Simulation summary

| Crystal | Space group | System | Method | Remark | Volume [Å³/atom] | expt. |
|---|---|---|---|---|---|---|
| monoclinic ordered Hf₀.₅Ti₀.₅CrN₂ | P2/m, no. 10 | - | MACE-MPA-0 (machine-learned potential) | - | 10 | - |
| cubic K₂CuBiBr₆ | Fm3̄m, no. 225 | - | MACE-MPA-0+D3(BJ) (machine-learned potential) | - | 32 | - |
| orthorhombic Pb₂SnSSe₂ | Immm, no. 71 | uniaxial strain ε = -0.75% along [100] | PBEsol | - | 27 | - |
| orthorhombic HfWO₄ | Cmmm, no. 65 | (001) in-plane biaxial strain of -0.5% | PET-OMAD-S (machine-learned potential) | - | 12 | - |
| tetradymite-type Sb2SeTe2 | R-3m | - | PBE+D3(BJ) | - | 30 | volume = 30.32 Å³/atom (302 K, diffraction) |
| trigonal C₇Si₅ | P3m1, no. 156 | - | GFN1-xTB (tight binding) | - | 10 | - |
| cubic GdScFe₄ | F4̄3m, no. 216 | 12 GPa | PBEsol | not the ground state | 13 | - |
| trigonal Pb₅C₄Ge | P3m1, no. 156 | 3 GPa | r2SCAN | - | 20 | - |